Ba2FeReO6 (Fm-3m): theory against experiment

Bulk modulus. In the lab it is 152 GPa (powder, 295 K, synchrotron XRD in a diamond anvil cell to about 30 GPa). Calculations give 160 GPa with DFT (r2SCAN).

Net moment. Experiment gives 0.3 μB (saturation moment per atom, ordered double perovskite, high-field magnetization), 0.302 μB (saturation moment per atom, double perovskite, polycrystal, at 6 T, low temperature, SQUID magnetometry), 0.304 μB (saturation moment per atom, cubic double perovskite, polycrystal, low temperature) and 0.306 μB (saturation moment per atom). Calculations give 0.3 μB/atom with DFT (r2SCAN).